When Mn₃BeSe₄ (R3m) is calculated with DFT (LDA) (remark: not the ground state), the density of states within about 0.2 eV of the Fermi level is 0.429 states/eV per atom, the spin polarisation near the Fermi level is -52.27 % and the largest spin moment on one atom is 4.168 μB.

When Mg3ZnO4 (Cmmm) (+3.6% biaxial strain in the (001) plane, other dimensions held) is calculated with WC, the calculated band gap is 2.81 eV.

When marcasite-type osmium diantimonide is calculated with DFT-PBEsol, the volume is 21.3 Å³/atom. As measured, it has a volume of 21.26 Å³/atom (diffraction).

When Ag₄NaBr₅ (I4/mmm) is calculated with GFN1-xTB (tight binding), the mean electron effective mass is 0.56 m_e.

We ran PET-MAD-S 1.6 (machine-learned potential) on Pt₃Ta₅ (Cmmm) and found that its lowest optical phonon at the zone centre (negative if imaginary) is 67.92 cm⁻¹.

When B₇N₆P (R3m) is calculated with DFT-HSE06, the density of states within about 0.4 eV of the Fermi level is 0.043 states/eV per atom.

We ran PBEsol+DMFT on CrY₂N (R3̄m) (+3% biaxial strain in the (0001) plane, other dimensions held) and found that its largest lasting moment of a d shell in the paramagnet is 4.787 μB and its largest instantaneous moment of a d shell is 4.813 μB.

We ran DFT-PBEsol on Cr₂NbC₂ (R3̄m) (+1.5% uniaxial strain along [1-100], other dimensions held) (remark: without LO-TO splitting) and found that its highest zone-center phonon frequency is 621 cm-1.

We ran N12 on ZnFe₂Ti₃ (P4/mmm) and found that its volume is 13.3 Å³/atom.

When Ag₃CaB (P6̄m2) is calculated with DFT-r2SCAN, the density of states within about 0.2 eV of the Fermi level is 0.373 states/eV per atom, the Drude plasma energy (mean over directions) is 5.389 eV, the Drude plasma energy (in the basal plane) is 4.140 eV, the Drude plasma energy (along c) is 7.269 eV, the resistivity times mean free path, ρλ (mean over directions) is 13.89 10⁻¹⁶ Ω m² and the resistivity times mean free path, ρλ (in the basal plane) is 21.52 10⁻¹⁶ Ω m².

We ran G0W0+BSE on LaKSe₂ (P3̄m1) (remark: doubtful) and found that its binding energy of the lowest direct exciton is 0.583 eV, its energy of the lowest bright exciton is 3.515 eV and its refractive index at 589 nm with excitons is 2.371.

We ran PET-OMat-S (machine-learned potential) on KNaLiP (R3m) and found that its formation energy is -0.39 eV/atom.